Compound & Space group & Theory & Atomic volume [Å3/atom] & experiment \\
\hline
rhombohedral lanthanum aluminium oxide & - & rev-vdW-DF2 & 11.0 & volume = 11.05 Å³/atom (diffraction) \\
Y5Si3 & P63/mcm & HSE06+D3 & 23.4 & - \\
ferroelectric lithium metatantalate & R3c & r2SCANh & 10.4 & volume = 10.56 Å³/atom (diffraction) \\
Na2MoO4 & Fd-3m & DFT-PBE & 14.0 & volume = 13.50 Å³/atom (298 K, diffraction) \\
chromic sulphate & R-3 & r2SCAN+U & 12.4 & volume = 12.30 Å³/atom (diffraction) \\
zirconium tin sulfide ZrSnS$_{3}$ & Pnma & optB86b-vdW & 23.7 & volume = 23.63 Å³/atom (295 K, diffraction) \\
KBaB$_{5}$O$_{9}$ & P2$_{1}$/c & AM05 & 12.7 & volume = 12.29 Å³/atom (296 K, diffraction) \\
lanthanum oxytelluride & I4/mmm & r2SCANh & 22.4 & volume = 22.26 Å³/atom (diffraction) \\
europium & Im-3m & revPBE+D3 & 39.3 & - \\
hexagonal lanthanum tribromide & - & hybrid DFT (HSE06) & 31.7 & volume = 30.98 Å³/atom (diffraction) \\
NiSO$_{4}$·H$_{2}$O & C2/c & vdW-DF2 & 10.2 & volume = 9.50 Å³/atom (193 K, diffraction) \\
Ru2MnGe & Fm-3m & PET-OMat (a learned potential that was trained on PBE), at its own relaxed structure and not DFT's & 13.5 & - \\
Pb5(PO4)3Cl & P63/m & HSE06+D3 & 14.8 & volume = 15.09 Å³/atom (diffraction) \\
pyrite-type RhSe2 & Pa-3 & PBE0 & 18.1 & volume = 17.84 Å³/atom (diffraction) \\
perovskite KZnF3 & Pm-3m & vdW-DF3-opt2 & 13.5 & volume = 13.29 Å³/atom (diffraction) \\
melilite-type Ca$_{2}$ZnSi$_{2}$O$_{7}$ & - & DFT (r2SCAN) & 12.7 & volume = 12.80 Å³/atom (diffraction) \\
LuNiC2 & Amm2 & rVV10 & 11.8 & - \\
NbBr5 & P-1 & r2SCAN+rVV10 & 30.6 & volume = 30.28 Å³/atom (215 K, diffraction) \\
Be3Al2Si6O18 & P6/mcc & r2SCAN+D3 & 11.6 & volume = 11.64 Å³/atom (diffraction) \\
rock-salt HfC & Fm-3m & HSEsol & 12.3 & - \\
PbBiO2Cl & Cmcm & HSEsol & 18.9 & volume = 19.49 Å³/atom (diffraction) \\
half-Heusler GdPdBi & - & DFT (LDA) & 23.9 & - \\
GdNi intermetallic & Cmcm & vdW-DF2 & 22.2 & volume = 20.66 Å³/atom (diffraction) \\
AlVTe$_{2}$O$_{8}$ & P2$_{1}$/c & r2SCANh & 13.1 & volume = 13.05 Å³/atom (298 K, diffraction) \\
tetravanadium heptoxide & P-1 & DFT-PBE & 10.2 & volume = 10.04 Å³/atom (diffraction) \\
Gd-211 & Pnma & r2SCAN0 & 14.0 & volume = 14.16 Å³/atom (diffraction) \\
calcium tantalum oxide CaTa$_{4}$O$_{11}$ & P6$_{3}$22 & vdW-DF3-opt2 & 12.9 & volume = 12.84 Å³/atom (diffraction) \\
cesium dysprosium cadmium selenide CsDyCdSe$_{3}$ & Cmcm & MS2 & 31.5 & volume = 31.00 Å³/atom (153 K, diffraction) \\
wurtzite GaN & P63mc & hybrid DFT (HSE06) & 11.4 & volume = 11.52 Å³/atom (diffraction) \\
ScSI & Pmmn & DFT-PBE & 33.6 & - \\
rhenium boride Re$_{3}$B & Cmcm & HSE06+D3 & 11.9 & volume = 12.21 Å³/atom (diffraction) \\
Ba$_{2}$V$_{2}$Te$_{2}$O$_{11}$ & P2$_{1}$/m & vdW-DF3-opt2 & 16.0 & volume = 16.18 Å³/atom (293 K, diffraction) \\